Computed values

Task: estimate the GGA-PBEsol result for Al2InSc4N7 [R-3m, No. 166] (at 1.5 gigapascals).
Answer: mean atomic volume 10.5 A^3/atom

Q: What does PET-MAD-S 1.6 (machine-learned potential) give for MoP [P-6m2] (+1% biaxial strain in the (11-20) plane)?
A: The strain energy is 4.059 meV per atom and the average of the two in-plane principal stresses (tension taken as positive) is 4.381 GPa.

Q: What does HSE12 give for InGa3Al2As2Sb4 [P1] (+2% uniaxial strain along [010], other dimensions held)?
A: The calculated minimum vertical band gap is 1.047 eV.

Task: estimate the v2-sregTM result for ZrHf2O [Cc, No. 9] (+1% equibiaxial strain in (001), other strain components zero).
Answer: near-Fermi-level density of states (DOS, window half-width ≈ 0.2 eV) 0.342 states/eV per atom

Task: estimate the HSE result for CoNiInSb [Pmma] (+1.5% biaxial strain in the (100) plane) (remark: doubtful: the cells may be in different spin or electronic states, so their differences needn't come from the stated change).
Answer: near-Fermi-level density of states (DOS, window half-width ≈ 0.2 eV) 0.318 states/eV per atom, spin polarization near the Fermi level 6.40 % and largest on-site spin moment 1.644 Bohr magnetons

Task: estimate the r2SCAN+rVV10 result for Cs2PdHg2Cl8 [C2/m] (remark: doubtful).
Answer: effective mass of electrons 2.08 m0

Task: estimate the vdW-DF-C09 result for MoCo7 [P-6m2].
Answer: net spin moment 0.78 μB/atom

Q: What does SCAN give for LaSO [Cmce] (-3.6% biaxial strain in the (010) plane, other dimensions held)?
A: The calculated band gap is 1.99 eV.
Measurements on LaSO (Cmce) find an optical gap of 2.56 eV (the onset of absorption within the sulphur pairs, at an unstated temperature, by diffuse reflectance, on a powder).

Q: What does MACE-MPA-0 (machine-learned potential) give for Hf2LaKO6 [Amm2, No. 38] (relaxed from the Cm phase)?
A: The formation energy is -3.45 eV per atom.

Q: What does HSE06+D3 give for BNH5Br [Cmc2_1, No. 36]?
A: The calculated band gap is 6.45 eV.

Q: What does r²SCAN give for ZnMgSrSb2 [Cmc2_1, No. 36]?
A: The absorption edge at α = 10 μm⁻¹ is 1.965 eV, the reflectivity at 589 nm is 44.39 %, the RI at 589 nm is 4.876, the 589 nm extinction coefficient is 0.740, the RI at 193 nm is 0.750 and the 193 nm extinction coefficient is 2.151.

Q: What does GGA-PBEsol give for AlGa4As5 [I-4, No. 82]?
A: The bulk modulus B0 is 71 GPa.

Task: estimate the MACE-MPA-0 (machine-learned potential) result for Ni4AgPtFe2 [P4/mmm, No. 123].
Answer: mean atomic volume 12.7 A^3/atom

Q: What does SevenNet-0 (machine-learned potential) give for SnZn2Se4 [I-42m, No. 121]?
A: The bulk modulus B0 is 30 GPa.

Q: What does HSE06+D3(BJ) give for AsS [C2/c, No. 15] (remark: doubtful: it includes the strain energy of another functional's geometry)?
A: The formation energy is -0.16 eV per atom.
Experiment gives it a formation enthalpy of -31 kJ/mol (β, 298.15 K).

Q: What does GGA-PBEsol give for LiNaK4B2P4 [Cm, No. 8]?
A: The median optical transition energy E_med is 3.960 eV.

Q: What does HSE give for SrBaKO6At [F-43m, No. 216]?
A: The calculated minimum vertical band gap is 3.510 eV.

Task: estimate the r²SCAN result for Ga7PAs4Sb2 [R3m] (on the lattice of In7PAs4Sb2).
Answer: stiffness matrix element C44 27.25 GPa, Poisson's ratio (Voigt–Reuss–Hill average) 0.005, polycrystalline longitudinal sound velocity 3.643 km s⁻¹, polycrystalline shear wave velocity 2.570 km s⁻¹ and θD^el 267.2 K

Task: estimate the HSE result for SnBe2GePAs3 [P1, No. 1].
Answer: maximum first-shell Ge–neighbour separation r_max 2.451 Å

Q: What does GGA-PBEsol give for Sn3Co2Fe3 [R3m, No. 160] (at 3 gigapascals)?
A: The near-Fermi-level density of states (DOS, window half-width ≈ 0.2 eV) is 0.539 states/eV per atom, the spin polarization near the Fermi level is 13.94 % and the largest on-site spin moment is 2.718 Bohr magnetons.

Task: estimate the PET-OMat-S (machine-learned potential) result for Rb2FeF5 [P4/mmm] (+3% uniaxial strain along [001]).
Answer: mean atomic volume 20.5 A^3/atom
As measured, unstrained Rb2FeF5 (Pnma) has a volume of 16.48 Å³/atom (diffraction).

Q: What does r2SCAN+D3(BJ) give for Bi2OS2 [P4/nmm, No. 129] (under biaxial strain of -0.75% in the (001) plane)?
A: The mean atomic volume is 21.5 A^3/atom.

Task: estimate the HSE result for Al2Bi2BaO7 [R32, No. 155].
Answer: formation energy -2.33 eV per atom

Task: estimate the MS-PBEl result for WScN3 [C2/m, No. 12] (remark: doubtful: it includes the strain energy of another functional's geometry).
Answer: formation energy -0.77 eV per atom

Task: estimate the GGA-PBEsol result for RhTl2F6 [Fm-3m, No. 225] ([110] axis strained uniaxially by -1%).
Answer: net spin moment 0.11 μB/atom

Task: estimate the vdW-DF-cx result for AgMn4C2As [P-6m2, No. 187].
Answer: formation energy -0.03 eV per atom

Q: What does GGA-PBEsol give for Al3NiRu2 [P4/mmm, No. 123]?
A: The formation energy is -0.67 eV per atom.

Task: estimate the GGA-PBEsol result for MgPb2Si2O7 [P-42_1m, No. 113].
Answer: εs 17.4

Q: What does PET-MAD-S 1.6 (machine-learned potential) give for Ca4CdSn2 [R-3m] (at 6 GPa)?
A: The mean atomic volume is 27.4 A^3/atom.

Q: What does r²SCAN give for InGa2B2Bi5 [R3m] (+1.2% biaxial strain in the (0001) plane)?
A: The εzz (z normal to the (0001) plane) is -0.708 %.

Task: estimate the r²SCAN result for Bi2In6Ti15As [Fmmm, No. 69].
Answer: lattice parameter along the a axis 5.902 Å, unit-cell parameter b 16.81 Å, lattice parameter c 17.69 Å, density 7.187 g/cc and avg. NN distance rNN 2.875 Å

Task: estimate the GFN1-xTB (tight binding) result for Al2GaP3 [P3m1, No. 156] ([0001] axis strained uniaxially by +0.8%).
Answer: lowest optical phonon frequency at Γ (imaginary shown as negative) 73.84 cm-1